First-principles data

cubic Ag6PO5Br in #216
functional: r2SCAN
DOS near EF (about ±0.4 eV): 0.418 states/eV per atom

orthorhombic ZrPdAl in #74
functional: PET-MAD-S 1.6 (machine-learned potential)
volume per atom: 16.9 Å³ per atom

cubic Sr2ScCuO6 in #225, on the lattice of Sr2ScAuO6
functional: r2SCAN
calculated energy gap: 0.00 eV

C8H10N2 in P21/c
functional: HISS
electron effective mass: 1.44 m_e

tetragonal ordered ScTe0.5Se0.5 in #123
functional: rSCAN
volume per atom: 23.1 Å³ per atom

orthorhombic KGaOSe in #25
functional: SevenNet-0 (machine-learned potential)
ΔEf: -1.20 eV atom⁻¹

tetragonal Na2TiWN4 in #82
functional: MS-PBEl
ΔEf: -0.71 eV atom⁻¹

orthorhombic C2N2S in #64
functional: r2SCAN+D3(BJ)
volume per atom: 19.1 Å³ per atom
experiment: C2N2S (Pbca): volume 18.88 Å³/atom (diffraction)